DFT results

GGA-PBE run on Ge2Si3 in C2/m finished: unit cell dimension a = 6.837 Å, lattice parameter b = 3.947 Å, lattice parameter c = 16.29 Å
HSE run on rhodium(III) oxide(0001) slab in R-3c, 7.0 Å thick film finished: calculated Eg^dir = 1.857 eV [observed: bulk Rh2O3 (III, Pbca): band gap 1.2 eV]
GGA-PBEsol run on niobium disulfide in I41/amd finished: unit cell dimension a = 4.814 Å, lattice parameter c = 9.543 Å, mass density = 4.716 g/cm^3, average nearest-neighbour interatomic distance = 2.410 Å, minimum nearest-neighbour distance = 2.410 Å [observed: NbS2 (phase not stated): density 4.4 g/cm³]
PBE0 run on ordered Sc0.25In0.75N in P-43m finished: calculated band gap Eg = 2.66 eV
PET-OMat-S (machine-learned potential) run on Fe5Co4Ni in P4/mmm finished: formation enthalpy = -0.03 eV/atom
GGA-PBE run on LaO in Fm-3m (remark: doubtful: it includes the strain energy of another functional's geometry) finished: formation enthalpy = -2.72 eV/atom
TPSS run on HgGeNAs(11-20) slab in P3m1, 5.8 Å thick film finished: ionization energy = 4.80 eV
GGA-PBE run on NbVP2 in Imm2 finished: unit cell dimension a = 3.246 Å, lattice parameter b = 3.287 Å, lattice parameter c = 11.05 Å, mass density = 5.796 g/cm^3, average nearest-neighbour interatomic distance = 2.450 Å, minimum nearest-neighbour distance = 2.414 Å
GGA-PBE run on AlB2-type yttrium diboride finished: DOS within ~0.4 eV of EF = 0.334 states/eV per atom
SevenNet-0+D3(BJ) (machine-learned potential) run on 2H-copper indium oxide finished: mean atomic volume = 13.9 Å³/atom [observed: CuInO2 (R-3m): volume 13.60 Å³/atom (diffraction)]
PET-OMAD-S+D3(BJ) (machine-learned potential) run on Li9Bi2Sb in Immm finished: polycrystalline shear modulus in the Voigt-Reuss-Hill approximation = 25.70 GPa, Hill-averaged Young's modulus = 62.06 GPa, maximum phonon frequency at Γ (simulation cell) = 422.8 cm-1, mixing energy relative to Li3Sb and Li3Bi in the Fm-3m structure = 1.254 meV per atom, Poisson's ratio νH in the Hill approximation = 0.207, longitudinal wave velocity of the polycrystalline aggregate = 3.702 km s⁻¹
rev-vdW-DF2 run on TaWSe4 in P-6m2, neutral Ta vacancy, 24-atom cell finished: average outward movement of the atoms coordinating the defect site = 0.021 Å, maximum host-atom displacement = 0.093 Å
rev-vdW-DF2 run on LaRuSi3(100) slab in I4mm, 6.4 Å thick film finished: DOS within ~0.2 eV of EF = 0.499 states/eV per atom
PBE+D3(BJ) run on SnSSe in P21/m, sheet, 2 layers finished: electron affinity (EA) = 5.24 eV
EAM (force field) run on FeCoNiAl in P4mm, (110) surface, 8.1 Å film finished: E_surf = 1.59 J m-2
GGA-PBE run on InGaSe3(11-20) slab in R3c, 3.4 Å thick film finished: ionization energy = 5.98 eV
GGA-PBEsol run on TiPtNiAl3 in Amm2 finished: DOS within ~0.4 eV of EF = 0.534 states/eV per atom
PET-MAD-S 1.6 (machine-learned potential) run on ordered AlP0.5As0.5 in C2 finished: polycrystalline shear modulus in the Voigt-Reuss-Hill approximation = 43.54 GPa, Hill-averaged Young's modulus = 108.8 GPa
r²SCAN run on Nb2AsP in Imm2, (010) surface, 6.9 Å film finished: DOS within ~0.2 eV of EF = 0.525 states/eV per atom
GGA-PBEsol run on CoNi2Cu3 in P3m1 finished: formation enthalpy = 0.03 eV/atom
PBE0@PBE run on gallium antimonide, slab cut parallel to the (10-10) plane, ~8 Å thick, outermost Sb replaced by P finished: ionization energy = 6.00 eV
GGA-PBE run on cubic strontium fluoride(111) slab in Fm-3m, 10.0 Å thick film finished: electron affinity (EA) = 1.26 eV
rev-vdW-DF2 run on Sn2S3Te in P3m1, neutral S vacancy (site 3 of 3), 24-atom cell finished: DOS within ~0.4 eV of EF = 0.277 states/eV per atom
MACE-MPA-0 (machine-learned potential) run on ordered Sn0.2Si0.8C in P3m1, phosphorus at the carbon position (site 3 of 5), substituted fraction x = 1/15 finished: energy of substitution = 1.49 eV
SevenNet-0+D3(BJ) (machine-learned potential) run on antimony sulfide in C2/m, freestanding sheet, 2-layer finished: energy of cleavage = 0.38 J m-2
HSE06@PBE run on InAl2As3 in P3m1 finished: calculated Eg^dir = 1.579 eV
DFT-LDA run on CdZnP2S6 in C2, sheet, 2 layers finished: electron affinity (EA) = 4.38 eV
GGA-PBEsol run on Co2FeSi in Fm-3m, manganese at the iron position, substituted fraction x = 1/8 finished: unit cell dimension a = 5.553 Å, mean dopant–neighbour distance over the 8 closest atoms = 2.424 Å, lattice volume change on a per-atom basis = 0.222 %
PBE+rVV10L run on NbW2CrP2(110) slab in P4mm, 9.0 Å thick film (remark: doubtful: it includes the strain energy of another functional's geometry) finished: E_surf = 1.96 J m-2
PET-OMat-S (machine-learned potential) run on AuCu2AsSe3S in Cm finished: mean atomic volume = 22.7 Å³/atom
GGA-PBEsol run on InGaPAs in R3m, neutral P vacancy, 28-atom cell, from the pure elements (remark: doubtful: it includes the strain energy of another functional's geometry) finished: defect formation energy = 2.58 eV
r²SCAN run on CoMnCTe in Pmn21 finished: magnetization M = 0.63 μB/atom